{"compound": "Zr₅CaC₃", "space_group": "P2₁/m, No. 11", "method": "DFT-r2SCAN", "density [g cm⁻³]": 5.20, "signed distance to the hull of all other phases (positive above) [meV atom⁻¹]": 66, "cohesive energy E_c [eV/atom]": 6.60}
{"compound": "ZrCaO", "space_group": "I4₁md, No. 109", "method": "DFT-r2SCAN", "enthalpy of formation [eV/atom]": -1.69}
{"compound": "Zr2Te3F2", "space_group": "P-6m2", "method": "r2SCAN+rVV10", "density [g cm⁻³]": 6.12, "signed distance to the hull of all other phases (positive above) [meV atom⁻¹]": 211, "cohesive energy E_c [eV/atom]": 4.96}
{"compound": "VMnMgO₃", "space_group": "P3m1, No. 156", "method": "DFT-r2SCAN", "mean atomic volume [Å³ per atom]": 10.0}
{"compound": "AlC", "space_group": "R-3m, No. 166", "method": "r2SCAN+rVV10", "calculated minimum direct band gap [eV]": 1.59}
{"compound": "NiPd2O5", "space_group": "P-1", "method": "r2SCAN+U", "mean atomic volume [Å³ per atom]": 10.9}
{"compound": "Ti5Ge", "space_group": "P21/m", "method": "DFT-r2SCAN", "density [g cm⁻³]": 5.23, "signed distance to the hull of all other phases (positive above) [meV atom⁻¹]": 46, "cohesive energy E_c [eV/atom]": 4.84, "electronic DOS g(E_F) [per eV per atom]": 0.60}
{"compound": "MoNiKO₄F", "space_group": "C2/c, No. 15", "method": "DFT-r2SCAN", "mean atomic volume [Å³ per atom]": 14.4}
{"compound": "B35 iron germanide", "method": "DFT-r2SCAN", "magnetisation μ_0M computed with the r²SCAN functional [T]": 0.00}
{"compound": "InAuBaO₄", "space_group": "I4/mcm, No. 140", "method": "DFT-r2SCAN", "enthalpy of formation [eV/atom]": -1.52}
{"compound": "niobium dioxide (NbO₂)", "space_group": "P2₁/c, No. 14", "system": "(010) surface plane", "method": "DFT-r2SCAN", "surface energy [J/m2]": 1.18}
{"compound": "CrTmGe", "space_group": "P4/nmm, No. 129", "method": "DFT-r2SCAN", "density [g cm⁻³]": 8.34, "signed distance to the hull of all other phases (positive above) [meV atom⁻¹]": -12, "electronic DOS g(E_F) [per eV per atom]": 0.25}
{"compound": "CrFeCoAl", "space_group": "P4/nmm", "method": "DFT-r2SCAN", "mean atomic volume [Å³ per atom]": 12.0}
{"compound": "CuCF₆", "space_group": "P2₁, No. 4", "method": "r2SCAN+rVV10", "enthalpy of formation [eV/atom]": -1.94}
{"compound": "NaSbTe2", "space_group": "R-3m", "method": "an optimally tuned hybrid with spin-orbit coupling", "calculated E_g [eV]": 0.93, "measured": "NaSbTe2 (alloy, Fm-3m): band gap = 0.47 eV"}
{"compound": "aluminum antimonate (AlSbO₄)", "space_group": "P-42₁m, No. 113", "system": "(101) surface plane", "method": "r2SCAN+rVV10", "surface energy [J/m2]": 1.72}